Simulation summary

crystal, symmetry, system, method, result, experiment
CrVMoNbC2, "P4mm, #99", -, vdW-DF3-opt1, volume 11.4 Å^3/atom, -
LaY, "P-6m2, #187", -, PBEsol, incompressibility 34 GPa, -
Zr2MgSi, "P4/mmm, #123", -, PBEsol, elastic tensor component C13 84.38 GPa; elastic tensor component C33 133.6 GPa; elastic tensor component C44 87.86 GPa; intraband plasma frequency ωp (isotropic average) 4.782 eV; ab-plane unscreened plasma frequency 4.865 eV; Drude plasma energy ħω_p along the c axis 4.610 eV, -
MgLiH3, "R3c, #161", +2.25% shear deformation between [11-20] and [1-100], PET-MAD-S 1.6+D3(BJ) (machine-learned potential), E(ε) − E(0) 0.515 meV per atom; shear stress σs 0.792 GPa, -
InS, "Pnnm, #58", (100) plane strained biaxially by -0.5%, WC, theoretical Eg (direct) 1.694 eV, "unstrained InS (orthorhombic, Pnnm): smallest direct gap = 2.58 eV (single crystal, 10 K, optical absorption)"
TaNi3Al2, P4/mmm, -, LDA, volume 12.1 Å^3/atom, -
Sn2CdPb2S5, "R-3m, #166", (0001) plane strained biaxially by -0.75%, r2SCANh, theoretical energy band gap 0.63 eV, -
MoYN3, "Ama2, #40", (010) plane strained biaxially by -1.5%, HSE06, theoretical energy band gap 1.94 eV, -
AlInP2, "I-42d, #122", (001) plane strained biaxially by -3%, r2SCAN, theoretical energy band gap 1.93 eV, "Al0.5In0.5P (alloy, F-43m): smallest direct gap = 2.69 eV (film, 5 K)"
MgZnSe2, P-4m2, at 2 GPa, GLLB-SC, theoretical energy band gap 3.45 eV, -
Al2In2PAs3, "P3m1, #156", (10-10) plane strained biaxially by -1.2%, HSE06, theoretical energy band gap 1.63 eV, -
NiZrAs, "P6_3/mmc, #194", -, PBEsol, incompressibility 166 GPa, -
GaBP2, "R3m, #160", (0001) plane strained biaxially by +3%, PBEsol, E(ε) − E(0) 20.13 meV per atom; mean in-plane stress (negative in compression) 6.571 GPa, -
AgCa3Sr, "Pm-3m, #221", -, r2SCAN, volume 41.4 Å^3/atom, -
CuSr2Si, "Amm2, #38", -, PBEsol, DOS near EF (about ±0.2 eV) 0.574 states/eV per atom; mean Fermi velocity ⟨vF⟩ 3.508 10⁵ m/s; Voigt–Reuss–Hill shear modulus 20.03 GPa; aggregate Young's modulus Y (VRH) 51.10 GPa; intraband plasma frequency ωp (isotropic average) 2.966 eV; mean ρ0 × λ over crystal directions 22.60 10⁻¹⁶ Ω m², -
PtTaSr, "P4/nmm, #129", -, r2SCAN, "volumetric mass density 10.01 g/cm3; mean nearest-neighbor separation 2.847 Å; a-axis length 4.664 Å; lattice constant c 7.070 Å; ⟨dNN⟩ (Ta site, 4-fold coordination) 2.595 Å", -
Al2InP3, "I-4m2, #119", external pressure of 2 GPa, PBEsol, "frequency of the lowest Γ-point optical mode (negative values denote imaginary frequencies) 81.71 cm^-1; average lattice thermal conductivity at 300 K 28.26 W/(m·K); κ_lat ⊥ c at 300 K 33.01 W/(m·K); isotopically pure lattice thermal conductivity κ_pure at 300 K, averaged over x, y and z 28.32 W/(m·K)", -
PbGa2Br6, "R3, #146", (0001) plane strained biaxially by -4.5%, SevenNet-0+D3(BJ) (machine-learned potential), volume 30.6 Å^3/atom, -
TiAl4O8, "C2/m, #12", -, r2SCAN, reciprocal of the direction-averaged inverse hole effective mass 3.886 m0; highest zone-center phonon frequency of the computed cell 895.3 cm^-1, -
YLa3Sb4, "Cmmm, #65", -, MACE-MPA-0 (machine-learned potential), volume 33.9 Å^3/atom, -
In4SbAs5, "Imm2, #44", -, HSE06, E_form -0.16 eV per atom, -
Mn2CdNAs, "Cmcm, #63", -, SOGGA, net spin moment 0.00 Bohr magnetons per atom, -
ZnSiPSb, "Cc, #9", (001) plane strained biaxially by +0.75%, HISS+SOC, theoretical Eg (direct) 1.551 eV, -
PNO, "P3_2, #145", -, TM, volume 10.9 Å^3/atom, -
Al2SSe2, Cc, -, PET-MAD-S 1.6 (machine-learned potential), volume 24.3 Å^3/atom, -
InCu2BSe4, "I-4, #82", -, SG4, reciprocal of the direction-averaged inverse hole effective mass 0.195 m0; Voigt–Reuss–Hill shear modulus 29.54 GPa; aggregate Young's modulus Y (VRH) 78.75 GPa; elastic tensor component C11 104.0 GPa; elastic tensor component C12 62.85 GPa, -
BiIn2SbO8, "Immm, #71", -, PBEsol, Voigt–Reuss–Hill shear modulus 64.68 GPa; aggregate Young's modulus Y (VRH) 170.9 GPa; Poisson's ratio (Voigt–Reuss–Hill average) 0.321; polycrystalline longitudinal sound velocity 5.765 km/s; S-wave velocity of the polycrystalline material 2.958 km/s; Debye characteristic temperature from elastic data 420.8 K, -
ZnCs4As2, "R-3m, #166", -, mBJ, electron band mass 0.38 m0, -
GaIn3S3Se3, "R3, #146", -, PBEsol, volume 22.6 Å^3/atom, -
CSi3, "Pmmn, #59", -, PBEsol, volume 14.8 Å^3/atom, -
Sc3N2, "P-3m1, #164", (0001) plane strained biaxially by +0.5%, HSE06, volume 14.2 Å^3/atom, -
KYO2, P63/mmc, -, LDA, volume 15.1 Å^3/atom, -